First-principles data

rhombohedral perovskite CsGeCl$_3$ was studied in PBEsol+SOC, where its theoretical smallest direct gap equals 2.076 eV. HgZn4Se2Te3 in R3m (+2.4% uniaxial strain along [11-20]) was studied in r2SCAN+D4, where its theoretical smallest direct gap equals 0.187 eV. Within GGA-PBEsol, Cs$_3$NaMoWO$_8$ in P3m1 (+1% biaxial strain in the (0001) plane) is found to have a theoretical smallest direct gap of 4.700 eV. YCuOTe in P4/nmm was studied in HSE, where its theoretical smallest direct gap equals 2.685 eV. Experiment gives Al0.2Ga0.8Sb (alloy, F-43m) a band gap of 0.94 eV (300 K, cast ingot, p-type 8.6e17 to 2.8e18 cm-3, optical). Within WC, Ga4AlSb5 in Imm2 is found to have a theoretical smallest direct gap of 0.269 eV. In$_2$AlGaS$_4$ in Cm (+1% biaxial strain in the (010) plane) was studied in DD-r2SCANH, where its theoretical smallest direct gap equals 2.427 eV. Within M11, SrNiF$_6$ in R-3m (at 16 GPa) is found to have a theoretical smallest direct gap of 9.646 eV. VCoGe in F-43m was studied in HLE16, where its theoretical smallest direct gap equals 0.737 eV. Mg$_4$SnSe$_2$Te$_3$ in R3m (+2% biaxial strain in the (0001) plane) was studied in r2SCAN+rVV10, where its theoretical smallest direct gap equals 1.340 eV. Y5InN6 in P2/m was studied in GW (G₀W₀@r2SCAN), where its theoretical smallest direct gap equals 1.282 eV. Within r²SCAN, Ba$_4$SeTe$_3$ in Pmmm (at 4.5 GPa) is found to have a theoretical smallest direct gap of 1.789 eV. Hf3PtSe8 in P-3m1 (+1.6% biaxial strain in the (0001) plane, other dimensions held) was studied in r2SCAN+D3(BJ), where its theoretical smallest direct gap equals 1.226 eV. Experimentally, TiO2 (Pbca) has a band gap of 3.2 eV (brookite). Within M05-2X, brookite (TiO$_2$) is found to have a theoretical smallest direct gap of 7.361 eV. YSeO$_3$F in P2$_1$/m (-0.75% uniaxial strain along [100]) was studied in GW (G₀W₀@r2SCAN), where its theoretical smallest direct gap equals 6.782 eV. Measurements on Ag2ZnGeS4 (I-42m) find a band gap of 2.5 eV (tetragonal). Within r2SCANh, Ag2ZnGeS4 in I-42m, No. 121 is found to have a theoretical smallest direct gap of 1.699 eV. Sc3GaN4 in Pmmm was studied in revPBE0, where its theoretical smallest direct gap equals 2.368 eV. As measured, ZnO (hexagonal, P63mc) has a band gap of 3.3 eV. Within GGA-PBEsol, ZnO in P6$_3$mc is found to have a theoretical smallest direct gap of 0.648 eV. In experiments on unstrained AgAlS2 (I-42d), the band gap is 3.13 eV (single crystal, room-temperature gap). Within r²SCAN, AgAlS$_2$ in R-3m (-1.2% uniaxial strain along [1-100]) is found to have a theoretical smallest direct gap of 2.513 eV. Within AM05, zircon (ZrSiO$_4$) (+1.5% biaxial strain in the (110) plane) is found to have a theoretical smallest direct gap of 4.832 eV. Within r²SCAN, Tl$_2$YbCl$_4$ in I4/mmm (remark: doubtful) is found to have a theoretical smallest direct gap of 0.257 eV. Within HSE, Pb$_3$SnS$_4$ in Amm2 (+1.6% biaxial strain in the (001) plane) is found to have a theoretical smallest direct gap of 1.523 eV. Within HSE, Cd4MgSe2Te3 in R3m is found to have a theoretical smallest direct gap of 1.145 eV. In the lab, unstrained AlP (F-43m) shows a smallest direct gap of 3.6 eV (298 K). Within r2SCANh, zinc-blende AlP in F-43m (-0.5% biaxial strain in the (110) plane) is found to have a theoretical smallest direct gap of 4.535 eV, a strain energy of 0.645 meV per atom and a ⟨σ$_∥$⟩ (tension positive) of -0.976 GPa. RbCl$_2$ in C2/m was studied in HISS, where its theoretical smallest direct gap equals 5.087 eV. Within GW (G₀W₀@r2SCAN), Sc$_2$Hf$_2$O$_7$ in C2/m (on the lattice of In2Hf2O7) is found to have a theoretical smallest direct gap of 6.221 eV. Au2ZnSiS4 in Pmn21 (-3.6% biaxial strain in the (001) plane, other dimensions held) was studied in r2SCAN0, where its theoretical smallest direct gap equals 3.369 eV. SrPdH$_6$ in R-3m (-2.25% uniaxial strain along [0001]) was studied in HSE, where its theoretical smallest direct gap equals 3.446 eV. Cd3ZnSe4 in P-4m2 was studied in r²SCAN, where its theoretical smallest direct gap equals 1.144 eV. Within HISS, CsRbAu$_2$Te$_2$Se$_4$ in C2 (+1% uniaxial strain along [100]) is found to have a theoretical smallest direct gap of 2.291 eV. Au$_2$SnSSe$_2$ in Cmc2$_1$ (on the lattice of Ag2SnSSe2) was studied in r2SCAN0 (remark: doubtful), where its theoretical smallest direct gap equals 1.136 eV. Within GW (G₀W₀@HSE06), SrZnSi$_2$N$_4$ in I-4 (on the lattice of CaZnSi2N4) is found to have a theoretical smallest direct gap of 4.209 eV. SnBr$_4$ in I-42m was studied in HSE06+D3, where its theoretical smallest direct gap equals 4.033 eV.